Computed values

formula	space group	system	method	calculated band gap [eV]	experiment
BaSrAlNbO6	F-43m	-	DSH	5.49	-
ordered Ba1.5Sr0.5ZnAsSb	Pm	-	HSE12s	0.97	-
MgSc2Ir	P4/mmm	on the lattice of MgSc2Ni	hybrid DFT (HSE06)	0.00	-
Cs2Ag2SeTe	P4mm	on the lattice of Cs2Na2SeTe	vdW-DF	0.79	-
body-centered cubic elemental tantalum	-	+6.75% shear strain between [110] and [001]	hybrid DFT (HSE06)	0.00	unstrained Ta (Im-3m): band gap = 0 eV (a metal, no gap)
ordered Cs0.5Rb0.25K0.25F	P2/m	-	hybrid DFT (HSE06)	7.38	-
Hf2IrCo3	R-3m	-	HISS	0.00	-
Cs2KLa3Se6	C2/m	-	hybrid DFT (HSE06)	3.01	-
MgGaAlSeSTe2	P1	+1.5% biaxial strain in the (010) plane, other dimensions held	hybrid DFT (HSE06)	2.56	-
B3N2P	I-4m2	-2.4% uniaxial strain along [110], other dimensions held	hybrid DFT (HSE06)	1.80	-
CoPt5	P-62m	-	HSE03	0.00	-
SrMgRh2N2	P4/mmm	-	HSE12s	0.00	-
Pb2Cd2S3Se	R-3m	-	DFT (PBEsol)	0.52	-
Cs2Na2OAt2	I4/mmm	-	DFT (r2SCAN)	1.62	-
La2GaAl2Ge	P-6m2	-	HSEsol+SOC	0.00	-
Ir2CuZn5	I4/mmm	-	DFT (LDA)	0.00	-
LiSc2NbO6	R3	-	GW (G0W0@r²SCAN)	5.81	-
bismuth orthophosphate	Cmcm	-	DFT (r2SCAN)	4.36	BiPO4 (phase not stated): band gap = 3.7 eV
Hf2TiCoV4Ge4	Amm2	at 15 GPa	SG4	0.00	-
B20 PtAl	P213	+2.4% uniaxial strain along [111]	hybrid DFT (HSE06)	0.00	unstrained PtAl (P213): band gap = 0 eV (a metal, no gap)
V2Ni3	I4/mmm	-	hybrid DFT (HSE06)	0.00	-
Sr5OSe4	I4/mmm	at 1 GPa	DFT (PBEsol)	1.70	-
YRhC2	Amm2	-1% uniaxial strain along [010]	hybrid DFT (HSE06)	0.00	-
ordered PdSi0.75Ge0.25	Pm	-	hybrid DFT (HSE06)	0.00	-